Simulation summary

hexagonal barium silver antimonide BaAgSb (P-6m2, No. 187) | r2SCAN meta-GGA | mean atomic volume: 31.9 Å3/atom; vs measured: BaAgSb (P63/mmc): volume 30.99 Å³/atom (diffraction)
rhombohedral Pb3HgS2Se2 (R3m, No. 160) | SevenNet-0 (machine-learned potential) | mean atomic volume: 35.0 Å3/atom
ScAuAl (P-62c), -0.8% biaxial strain in the (10-10) plane | PET-OMat-S (machine-learned potential) | mean atomic volume: 18.5 Å3/atom
orthorhombic chromium aluminum boride Cr3Al2B2 (Cmmm, No. 65), +1% biaxial strain parallel to (001) | DFT (PBEsol) (remark: not the ground state) | mean atomic volume: 10.6 Å3/atom
monoclinic C2H12F6N6Ti (C2/m, No. 12), +1.2% biaxial strain parallel to (001) | SevenNet-0+D3(BJ) (machine-learned potential) | mean atomic volume: 9.9 Å3/atom
tetragonal yttrium ruthenium zinc carbide Y2RuZnC (P4/mmm, No. 123), -1% biaxial strain parallel to (100) | HSE06 hybrid DFT | mean atomic volume: 18.6 Å3/atom
hexagonal intermetallic Y3Rh2ZnIn3 (P-62m, No. 189) | r2SCAN meta-GGA | mean atomic volume: 21.4 Å3/atom
orthorhombic BeCu2GeS4 (Aem2, No. 39) | r2SCAN meta-GGA | mean atomic volume: 17.2 Å3/atom
Ru2Ir4CoCu (C222) | HSE06 hybrid DFT (remark: doubtful) | mean atomic volume: 13.4 Å3/atom
tetragonal intermetallic Ti4Mn3Fe (P4/mmm, No. 123), +3% biaxial strain parallel to (100) | PET-OMat-S (machine-learned potential) | mean atomic volume: 13.8 Å3/atom
triclinic GaSH (P1, No. 1) | DFT-LDA | mean atomic volume: 17.5 Å3/atom
Pb3CdSeTe3 (Cm), at 6 GPa | HSE06 hybrid DFT | mean atomic volume: 28.4 Å3/atom
orthorhombic intermetallic Nb15Mn (Cmmm, No. 65) | MACE-MPA-0 (machine-learned potential) | mean atomic volume: 17.8 Å3/atom
α-Ti (P63/mmc) | SevenNet-0 (machine-learned potential) | mean atomic volume: 17.4 Å3/atom; vs measured: volume 17.66 Å³/atom (diffraction)
cubic rubidium cobalt hydride Rb3CoH6 (Fm-3m, No. 225), -1.2% biaxial strain parallel to (111) | SevenNet-l3i5 (machine-learned potential) | mean atomic volume: 16.2 Å3/atom
orthorhombic barium iron oxide Ba2Fe13O22 (Cmce, No. 64) | r2SCAN+rVV10 | mean atomic volume: 11.0 Å3/atom
tetragonal potassium chromium oxide K3CrO8 (I-42m, No. 121) | LDA+U | mean atomic volume: 13.0 Å3/atom; vs measured: volume 14.14 Å³/atom (173 K, diffraction)
orthorhombic intermetallic RuPd2Pt6 (Immm, No. 71) | DFT (PBEsol) | mean atomic volume: 14.7 Å3/atom
hexagonal scandium nitride ScN (P-6m2, No. 187) | SevenNet-l3i5 (machine-learned potential) | mean atomic volume: 11.8 Å3/atom; vs measured: ScN (Fm-3m): volume 11.46 Å³/atom (diffraction)
hexagonal intermetallic SrAg2Ga3 (P6/mmm, No. 191) | DFT (PBEsol) | mean atomic volume: 19.7 Å3/atom
AlB2-type ScB2 (P6/mmm) | TM | mean atomic volume: 9.9 Å3/atom; vs measured: volume 10.08 Å³/atom (diffraction)
H2CdF4 (C2/m), at 5 GPa | PET-OMAD-S (machine-learned potential) | mean atomic volume: 9.6 Å3/atom
tetragonal KAg2PS4 (I-42m, No. 121) | r2SCAN+D3(BJ) | mean atomic volume: 22.0 Å3/atom; vs measured: volume 22.56 Å³/atom (diffraction)
NbTiMoS6 (P3m1) | GFN1-xTB (tight binding) (remark: doubtful: it relaxed to a cell whose proportions differ from the given one's by over 8%) | mean atomic volume: 16.7 Å3/atom
monoclinic C20H28F2O4 (P21/c, No. 14) | HSE06+D3(BJ) | mean atomic volume: 8.6 Å3/atom
tetragonal sodium barium cadmium arsenide NaBaCdAs (P4/nmm, No. 129) | PET-OMat-S (machine-learned potential) | mean atomic volume: 31.2 Å3/atom
Bi6Se4S2Te3 (Cm) | r2SCAN+D3(BJ) | mean atomic volume: 30.2 Å3/atom
3R-MoSe2, ε_[0001] = -2%, uniaxial | GFN1-xTB (tight binding) (remark: doubtful: it relaxed to a cell whose proportions differ from the given one's by over 8%) | mean atomic volume: 19.8 Å3/atom
hexagonal barium platinum cobalt antimonide Ba2PtCoSb2 (P-6m2, No. 187) | HSEsol (remark: doubtful) | mean atomic volume: 29.0 Å3/atom
tetragonal Sc5P4S (I4/mmm, No. 139), under 9 GPa | HISS | mean atomic volume: 17.1 Å3/atom
monoclinic BaSCl (C2/m, No. 12) | SevenNet-l3i5 (machine-learned potential) (remark: doubtful: it relaxed to a cell whose proportions differ from the given one's by over 8%) | mean atomic volume: 32.1 Å3/atom
Rb2MoOCl5 (I4mm) | DFT (PBEsol) | mean atomic volume: 26.5 Å3/atom